DFT results

## NaInGeF6 in P312
PBEsol results
atomic volume: 16.9 Å³ per atom

## ZnSe
r²SCAN+D3(BJ)-ATM results
atomic volume: 22.5 Å³ per atom
expt.: volume = 22.55 Å³/atom (diffraction)

## BVO4 in I4_1/amd, #141
r2SCAN results
atomic volume: 7.9 Å³ per atom

## antifluorite Mg2Si, +1% biaxial strain in the (111) plane
LAK results
atomic volume: 21.3 Å³ per atom
expt.: unstrained Mg2Si (Fm-3m): volume = 21.34 Å³/atom (diffraction)

## HfZrGe2O8 in I-4
BEEF-vdW results
atomic volume: 10.7 Å³ per atom

## AuZn2Al in I-4m2, #119
TM results
atomic volume: 15.0 Å³ per atom

## MgVI4 in R-3m
rVV10 results
atomic volume: 33.5 Å³ per atom

## Ca2MgN2 in C2/m, #12, +0.5% biaxial strain in the (001) plane
PBEsol results
atomic volume: 17.1 Å³ per atom

## ZnCd2Se3 in P3m1, #156, -3% uniaxial strain along [0001]
LDA results
atomic volume: 25.3 Å³ per atom

## RbMgCsF4 in I4mm, #107
PBEsol results
atomic volume: 17.3 Å³ per atom

## ordered VSi0.25Ge0.75 in R3, #146
HSE06 results
atomic volume: 13.7 Å³ per atom

## Mo in Im-3m, +3% uniaxial strain along [001]
AM05 results
atomic volume: 15.5 Å³ per atom
expt.: unstrained Mo (Im-3m): volume = 15.57 Å³/atom (diffraction)

## ZrSc5Ru2Pt4 in I4/mmm, #139
MACE-MPA-0 (machine-learned potential) results
atomic volume: 17.6 Å³ per atom

## TiRh2 in P2/m
r2SCAN results
atomic volume: 14.2 Å³ per atom

## BaSrCuO2Se in I4/mmm, #139, +1% biaxial strain in the (001) plane
PBEsol results
atomic volume: 18.7 Å³ per atom

## Nb4Ni4SiGe3 in I4mm, +1.5% uniaxial strain along [110]
SevenNet-0 (machine-learned potential) results
atomic volume: 14.4 Å³ per atom

## L12 VRh3, -0.75% uniaxial strain along [111]
r2SCAN results
atomic volume: 13.4 Å³ per atom
expt.: unstrained VRh3 (Pm-3m): volume = 13.66 Å³/atom (diffraction)

## Na2LiRhH6 in P-3m1, #164
optB88-vdW results
atomic volume: 11.7 Å³ per atom

## Sr2CuO3 in Immm, #71, +1% biaxial strain in the (010) plane
LDA results
atomic volume: 14.0 Å³ per atom
expt.: unstrained Sr2CuO3 (Immm): volume = 14.54 Å³/atom (diffraction)

## weberite-type La3TaO7 in Cmcm, +0.5% uniaxial strain along [100]
PBEsol results
atomic volume: 14.7 Å³ per atom

## MgBe5S2Te4 in P3m1, #156
CHGNet 0.3.0+D3(BJ) (machine-learned potential) results
atomic volume: 20.4 Å³ per atom

## Si13C in I-4m2, #119
r2SCAN results
atomic volume: 18.6 Å³ per atom

## LaSeO3F in P2_1/m, #11
SevenNet-l3i5+D3(BJ) (machine-learned potential) results
atomic volume: 19.2 Å³ per atom

## ZrSeS in Cm, #8
rVV10 results
atomic volume: 25.0 Å³ per atom